DFT results

When Ga substituting for Hg in CdHgSe2 (P-4m2) (under +0.5% of biaxial strain in the (001) plane, 1 in 8) is calculated with DFT-PBE, the cell length a is 4.435 Å, the length of lattice vector c is 6.125 Å, the avg. dopant–NN distance (4 neighbors) is 2.506 Å and the change in cell volume per atom is -0.520 %.
When alpha-Ta is calculated with DFT-PBEsol, the cell length a is 3.282 Å, the volumetric mass density is 17.00 g cm⁻³, the mean nearest-neighbour (NN) spacing is 2.842 Å and the minimum distance between any two atoms is 2.842 Å. Experimentally, it has a = 3.3 Å (cubic) and a density of 16.654 g/cm³ (given as specific gravity).
We ran DFT (LDA) on ScGaN2 (R-3m) and found that its cell length a is 3.083 Å and its length of lattice vector c is 14.64 Å.
We ran DFT-PBEsol on zinc on the gallium site (ZnGa) in ScInGa2O6 (P-3m1) (1 of 6 replaced) and found that its cell length a is 3.325 Å, its length of lattice vector c is 11.84 Å, its avg. dopant–NN distance (5 neighbors) is 1.981 Å and its change in cell volume per atom is 0.465 %.
We ran DFT (r2SCAN) on In3P2As (I4/mmm) and found that its cell length a is 3.936 Å and its length of lattice vector c is 16.68 Å.
When nitrogen on the carbon site (NC) (site 2 of 2) in 4H-GeC (P6_3mc) (6.25% N-doped, under -2% (0001) epitaxial strain) is calculated with DFT-PBEsol, the cell length a is 3.157 Å, the length of lattice vector c is 10.63 Å, the avg. dopant–NN distance (4 neighbors) is 1.995 Å and the change in cell volume per atom is 0.142 %.
We ran DFT-PBEsol on Si substituting for Ga in In2GaAlSb4 (R3m) (1 in 4) and found that its cell length a is 4.488 Å, its length of lattice vector c is 43.86 Å, its avg. dopant–NN distance (4 neighbors) is 2.671 Å and its change in cell volume per atom is 0.385 %.
We ran PBE+D3(BJ) on chlorine on the selenium site (ClSe) (site 3 of 3) in ordered SnS1.25Se0.75 (Pm) (1 of 6 replaced) and found that its cell length a is 6.481 Å, its b-axis lattice constant is 3.739 Å, its length of lattice vector c is 11.77 Å, its avg. dopant–NN distance (3 neighbors) is 2.781 Å and its change in cell volume per atom is -0.030 %.
When SrCo2As2 (I4/mmm) is calculated with DFT-PBE, the cell length a is 3.976 Å, the length of lattice vector c is 11.66 Å, the volumetric mass density is 6.404 g cm⁻³, the mean nearest-neighbour (NN) spacing is 2.523 Å and the minimum distance between any two atoms is 2.334 Å. As measured, it has a = 3.947, c = 11.773 Å (ThCr2Si2-type body-centred tetragonal, diffraction).
When Co3NiSi8 (I4/mmm) is calculated with DFT (LDA), the cell length a is 5.292 Å and the length of lattice vector c is 10.61 Å.
We ran DFT (r2SCAN) on antimony on the tellurium site (SbTe) in TiRuTe (F-43m) (1 of 8 replaced) and found that its cell length a is 6.109 Å, its avg. dopant–NN distance (4 neighbors) is 2.660 Å and its change in cell volume per atom is 0.155 %.
We ran DFT-PBE on titanium on the tantalum site (TiTa) in ZrTaC2 (R-3m) (1 of 7 replaced) and found that its cell length a is 3.232 Å, its length of lattice vector c is 15.91 Å, its avg. dopant–NN distance (6 neighbors) is 2.243 Å and its change in cell volume per atom is -0.444 %.